DFT results

We ran r2SCAN on orthorhombic intermetallic BaPtCuAl$_5$ (space group Imm2) and found that its volume is 19.3 Å^3/atom.
When Sn6GeO8 (space group F-43m) is calculated with r2SCAN+rVV10, the volume is 19.0 Å^3/atom.
When monoclinic Ge1 Se3 (space group P2$_1$/m) is calculated with optB86b-vdW, the volume is 24.6 Å^3/atom.
When rhombohedral Fe$_7$Ge$_3$ (iron germanide) (space group R-3m) is calculated with r2SCAN+rVV10, the volume is 12.1 Å^3/atom.
We ran r2SCAN on tetragonal ScZrSb (scandium zirconium antimonide) (space group P4/nmm) (spin-restricted) and found that its volume is 23.2 Å^3/atom.
We ran r2SCAN on rhombohedral Hf$_2$Nb$_2$C$_3$ (hafnium niobium carbide) (space group R-3m) and found that its volume is 13.2 Å^3/atom.
We ran r2SCANh on monoclinic Ge3 O32 Ti5 Zn16 (space group C2/m) (spin-restricted) and found that its volume is 10.6 Å^3/atom.
When orthorhombic Cd2 Hg1 S2 Se1 (space group Imm2) is calculated with r2SCAN+rVV10, the volume is 26.3 Å^3/atom.
We ran r2SCAN on hexagonal intermetallic Hf$_5$AgSn$_3$ (space group P6$_3$/mcm) and found that its volume is 20.9 Å^3/atom.
We ran r2SCAN on tetragonal CaCuF$_4$ (calcium copper fluoride) (space group I4/mcm) and found that its volume is 12.4 Å^3/atom. Experiment gives it a volume of 12.43 Å³/atom (diffraction).
When cubic intermetallic ScAu (space group Pm-3m) is calculated with r2SCAN, the volume is 19.4 Å^3/atom. In experiments on it, the volume is 19.14 Å³/atom (diffraction).
We ran r2SCAN on BiZrO4 (space group P-1) and found that its volume is 13.3 Å^3/atom.
When tetragonal intermetallic Sc$_5$Ru$_4$Au (space group P4/mmm) is calculated with r2SCAN, the volume is 16.8 Å^3/atom.
When monoclinic intermetallic NiCu$_4$Al$_5$ (space group C2/m) is calculated with r2SCAN, the volume is 13.4 Å^3/atom.
We ran r2SCAN+rVV10 on Y5GeS4 (space group I4/m) and found that its volume is 21.9 Å^3/atom.
We ran r2SCAN on SrPd4Si2 (space group P42/mnm) and found that its volume is 17.0 Å^3/atom.